First-principles data

[r2SCAN] Mo5Ag3 (Cmm2): theoretical density = 10.30 g/cc, average nearest-neighbor distance = 2.703 Å, lattice constant a = 3.159 Å, length of lattice vector b = 4.387 Å, unit-cell edge length c = 18.68 Å, Mo-site bond distance averaged over the first neighbor shell = 2.883 Å
[r2SCAN] La4FeCuCo2Ge8 (Cm): shortest La–neighbor distance in the first coordination shell = 3.147 Å, maximum first-shell bond length around lanthanum = 3.672 Å
[LDA (VWN)] Fe3Ni (P2/m), uniaxially strained by +2% along [100]: net spin moment = 1.99 μ_B/atom
[PET-MAD-S 1.6 (machine-learned potential)] Pt2PbGe2 (P63/mmc) (remark: without LO-TO splitting): highest-frequency Γ mode without LO–TO splitting = 191 cm-1
[PBEsol] SiO2 (P6_322), uniaxially strained by -3% along [1-100] (remark: doubtful: the cell's symmetry or starting geometry may have kept it from a lower structure): hole effective mass m_h* harmonically averaged over directions = 1.684 m_e, ΔE vs. the undeformed cell = 3.579 meV/atom
[r2SCAN] CaPt2GaSn (P4/nmm): theoretical density = 9.989 g/cc, average nearest-neighbor distance = 2.732 Å, lattice constant a = 4.340 Å, unit-cell edge length c = 10.92 Å, average nearest-neighbor distance at the 5-coordinate Sn site = 2.647 Å
[SCAN+rVV10] LiCd2AlSe4 (I-4) (remark: doubtful: it includes the strain energy of another functional's geometry): E_form = -0.96 eV/atom
[PBEsol] Mg4Sc2N (I4/mmm): C33 = 78.09 GPa, C44 = 35.43 GPa, Voigt-Reuss-Hill Poisson ratio ν_VRH = 0.247, longitudinal sound velocity v_l (polycrystalline) = 6.671 km/s, polycrystalline transverse sound velocity = 3.865 km/s, θ_D from elastic constants = 465.5 K
[HISS] TaPt2Se3Te3 (Cm), at 4 GPa: calculated band gap = 0.00 eV
[HISS] TaGe2 (Pnma), uniaxially strained by +1% along [100]: electronic density of states near the Fermi level (within about 0.4 eV) = 0.339 states/eV per atom
[MS0] V2Pt3S4Se6 (P3m1), biaxial ε_∥ = +1.5%, (0001) plane: calculated band gap = 0.00 eV
[r2SCAN] CaAgTe2 (P4/mmm): mean atomic volume = 29.1 Å3/atom
[rVV10+SOC] VHf2SeS5 (Cm): electronic density of states near the Fermi level (within about 0.2 eV) = 0.455 states/eV per atom, largest single-site spin moment (m_max) = 1.139 μ_B, max. abs. orbital moment on a single atom = 0.025 μ_B
[OFR2] HfTi4MoSi4 (P4/m), uniaxially strained by +1.2% along [110]: electronic density of states near the Fermi level (within about 0.2 eV) = 0.467 states/eV per atom
[HSE06+D3] C14H12Cl6Si2 (P-1), biaxial ε_∥ = +0.5%, (001) plane: lattice constant a = 6.472 Å, length of lattice vector b = 8.665 Å, unit-cell edge length c = 9.493 Å, theoretical density = 1.599 g/cc, average nearest-neighbor distance = 1.318 Å, shortest C–neighbor distance in the first coordination shell = 1.082 Å
[PBEsol] AuAgO2 (R-3m): mean atomic volume = 15.0 Å3/atom
[r2SCAN] SnH2F2 (C2/c): conduction-band effective mass = 0.88 m_e
[N12] In2ZnN (Cmcm): calculated band gap = 0.00 eV
[HSE06] CaTiIrGa (F-43m): calculated band gap = 1.27 eV
[HSE06+D3] CHN5O3 (Cc) (remark: doubtful: two programs disagree under rVV10): length of lattice vector b = 9.098 Å; vs experiment: a = 7.995, b = 9.14, c = 6.227 Å (single crystal, 173 K, single-crystal X-ray diffraction, on the paper's own axes)
[r2SCAN] RuIr6Ag3 (P3m1): electronic density of states near the Fermi level (within about 0.2 eV) = 0.805 states/eV per atom
[G0W0+BSE] CsLiWO4 (I-4): binding energy E_bind of the lowest momentum-direct exciton = 3.301 eV, energy of the first bright exciton = 4.419 eV, n_BSE(589 nm) = 1.610
[MACE-MPA-0 (machine-learned potential)] V3Co2Pt (P4/mmm): bulk modulus = 199 GPa
[AM05] Ir2Si (P-62m) (remark: doubtful: it includes the strain energy of another functional's geometry): E_form = -0.36 eV/atom
[HSE06] Cu2ZnSiS4 (Pc): calculated direct band gap = 3.121 eV; vs experiment: Cu2ZnSiS4 (wurtz-stannite, Pmn21): smallest direct gap 3.48 eV (single crystal, E parallel to c, extrapolated to 0 K, piezoreflectance)
[PBEsol] VPt2Al4 (R-3m), uniaxially strained by +1% along [1-100] (remark: not the ground state): electronic density of states near the Fermi level (within about 0.4 eV) = 0.501 states/eV per atom, ΔE vs. the undeformed cell = 1.057 meV/atom, uniaxial stress (tension positive) = 2.196 GPa
[r2SCAN+D3(BJ)] HfTa2VS8 (P2/m): electronic density of states near the Fermi level (within about 0.4 eV) = 0.353 states/eV per atom, spin polarization near the Fermi level = 40.83 %, largest single-site spin moment (m_max) = 1.681 μ_B
[HSE06] Ca2MnS3 (C2/m), under 4 GPa: calculated band gap = 2.55 eV
[PET-OMAD-S (machine-learned potential)] Hf2ZrTiSi4 (Pm): E_form = -0.91 eV/atom
[PBEsol] La4SnTeSe2 (I4/mmm): mean atomic volume = 30.5 Å3/atom
[PBEsol] Al5Ga2P6As (R3m), at 2 GPa: calculated band gap = 1.12 eV
[PBEsol] antiperovskite Sr3SnO (Pm-3m), +3% shear strain between [110] and [001]: calculated band gap = 0.00 eV